First-principles data

When trigonal CsKHfF$_6$ (space group P3m1, trigonal) is calculated with PBE, the calculated E$_g$^dir is 7.050 eV.

We ran PBE on tetragonal RuNiAl$_2$ (space group P4mm, tetragonal) (+1.5% axial strain in the [001] direction) and found that its calculated band gap E$_g$ is 0.00 eV.

When InNdCa2 (space group Fm-3m, no. 225) is calculated with PBE, the cell length a is 8.048 Å, the crystallographic density D$_x$ is 4.322 g/cm^3 and the mean NN distance is 3.485 Å.

When rhombohedral Mg$_2$ZrSnS$_6$ (space group R3, rhombohedral) is calculated with PBE, the calculated E$_g$^dir is 1.035 eV.

We ran LDA on tetragonal Sr$_2$InTaO$_6$ (space group I4/m, tetragonal) (remark: doubtful: it includes the strain energy of another functional's geometry) and found that its ΔE$_f$ is -3.14 eV atom⁻¹.

We ran EAM (force field) on orthorhombic Fe$_2$PdPt$_3$Ni$_2$ (space group Pmmm, orthorhombic) and found that its atomic volume is 12.8 Å³/atom.

When YSb3Te6 (space group Cm) (on the lattice of BiSb3Te6) is calculated with PBE+D3(BJ) (remark: doubtful: the gap is so narrow that the bands may be inverted), the electron effective mass m* is 0.17 mₑ.

We ran PBEsol on rhombohedral ordered Ga$_{0.5}$Al$_{1.5}$O$_3$ (space group R3, rhombohedral) (+1% axial strain in the [11$\bar{2}$0] direction) and found that its electron effective mass m* is 0.37 mₑ.

When monoclinic CaMgCl$_4$ (space group C2/m, monoclinic) is calculated with PBE+D3(BJ), the minimum first-shell coordination distance d$_{min}$ of Cl is 2.496 Å and the d$_{max}$ from Cl to its first coordination shell is 2.737 Å.

We ran LDA on 2H-gold (biaxially strained by -0.8% in the (11$\bar{2}$0) plane) and found that its calculated band gap E$_g$ is 0.00 eV. Experiment gives unstrained Au (Fm-3m) a band gap of 0 eV (a metal, no gap).

We ran r²SCAN on monoclinic HfTaPd$_2$Si$_4$ (space group Pm, monoclinic) (biaxially strained by +2% in the (100) plane) and found that its calculated band gap E$_g$ is 0.00 eV.

When YScGa2O6 (space group P-3m1) (+1.5% biaxial strain in the (10-10) plane) is calculated with r²SCAN, the atomic volume is 11.9 Å³/atom.

When hcp ruthenium (space group P6$_3$/mmc, hexagonal) is calculated with r²SCAN, the average DOS within approximately ±0.2 eV of the Fermi level is 0.757 states/eV per atom and the mean Fermi velocity ⟨v$_F$⟩ is 7.137 10⁵ m/s.

When a two-dimensional structure of SnPtS$_4$ (cell parameters taken from SnPtSe$_4$) is calculated with WC, the valence band maximum below the vacuum level is 6.28 eV.

When Pd3In2 (space group R-3m) is calculated with PET-OMat-S (machine-learned potential), the ΔE$_f$ is -0.37 eV atom⁻¹.

When a two-dimensional structure of ordered Zr$_{0.25}$Ti$_{0.75}$S$_2$ is calculated with HSE06, the valence band maximum below the vacuum level is 6.44 eV.

When YAgO2 (space group P-6m2) (started as P3m1) is calculated with MACE-MPA-0 (machine-learned potential), the atomic volume is 16.3 Å³/atom.

When tetragonal copper tungsten sulfide (Cu$_2$WS$_4$) (space group P$\bar{4}$2m, tetragonal) (biaxially strained by +1.5% in the (001) plane) is calculated with PBE+D3(BJ), the ΔE vs. the undeformed cell is 3.642 meV/atom and the avg. in-plane stress (+ = tension) is 1.811 GPa.

We ran GFN1-xTB (tight binding) on monoclinic GeSi$_2$N$_4$ (space group Pm, monoclinic) (+0.8% axial strain in the [100] direction) and found that its atomic volume is 11.8 Å³/atom.

When orthorhombic KFeCl$_3$ (space group Pnma, orthorhombic) (biaxially strained by +1.5% in the (010) plane) is calculated with PBEsol, the d$_{max}$ from K to its first coordination shell is 3.379 Å and the ε$_⊥$ (normal to the (010) plane) is -0.840 %.

We ran r²SCAN on SiO2 (space group Imma) (+1.6% biaxial strain in the (100) plane) and found that its atomic volume is 18.9 Å³/atom. As measured, unstrained SiO2 (P3121) has a volume of 12.58 Å³/atom (diffraction).

When a sheet of GeSb2Te4 is calculated with PBEsol (remark: doubtful), the electron affinity χ is 4.20 eV.

We ran PET-OMAD-S (machine-learned potential) on tetragonal W$_3$Nb$_2$ (space group I4/mmm, tetragonal) and found that its c$_{44}$ is 77.80 GPa, its VRH Poisson's ratio is 0.338, its v$_L$ (polycrystal) is 4.750 km s⁻¹, its S-wave velocity of the polycrystalline material is 2.348 km s⁻¹ and its θ$_D$ from elastic constants is 309.1 K.

When β-indium monoselenide (space group P6$_3$/mmc, hexagonal) is calculated with PBE, the calculated E$_g$^dir is 0.352 eV. Experimentally, it has a band gap of 1.34 eV (as the energy of the lowest free exciton, at 17 K, by optical absorption, on a single crystal).

When monoclinic ordered Si$_{0.5}$Ge$_{0.5}$ (space group Cm, monoclinic) is calculated with PBEsol, the ΔE$_f$ is 0.02 eV atom⁻¹.

When HfTa2Nb2N5 (space group Amm2) is calculated with PET-OMat-S (machine-learned potential), the atomic volume is 11.1 Å³/atom.

We ran LDA on rock-salt tantalum carbide (space group Fm$\bar{3}$m, cubic) and found that its compression modulus is 366 GPa. In the lab, it shows a bulk modulus of 283 GPa (rock salt, single crystal, from measured single-crystal elastic constants).

When rhombohedral BiSbSe$_2$Te (space group R3m, rhombohedral) is calculated with PET-OMAD-S+D3(BJ) (machine-learned potential), the c$_{44}$ is 44.81 GPa.

When monoclinic Na$_2$CoGaO$_4$ (space group C2/m, monoclinic) is calculated with PET-OMat-S+D3(BJ) (machine-learned potential), the G$_H$ is 84.40 GPa, the E$_{VRH}$ is 208.2 GPa, the VRH Poisson's ratio is 0.234, the v$_L$ (polycrystal) is 6.949 km s⁻¹, the S-wave velocity of the polycrystalline material is 4.098 km s⁻¹ and the θ$_D$ from elastic constants is 630.5 K.

We ran GFN1-xTB (tight binding) on monoclinic Si$_8$C$_3$Ge$_5$ (space group Cm, monoclinic) and found that its atomic volume is 18.5 Å³/atom.

When monoclinic Ta$_5$TiN$_3$ (space group Cm, monoclinic) is calculated with RPBE (remark: doubtful: it includes the strain energy of another functional's geometry), the ΔE$_f$ is -0.90 eV atom⁻¹.

We ran PBEsol on orthorhombic TiVSi$_4$ (space group F222, orthorhombic) (biaxially strained by +1% in the (100) plane) and found that its average DOS within approximately ±0.2 eV of the Fermi level is 0.345 states/eV per atom, its ΔE vs. the undeformed cell is 3.409 meV/atom and its avg. in-plane stress (+ = tension) is 3.968 GPa.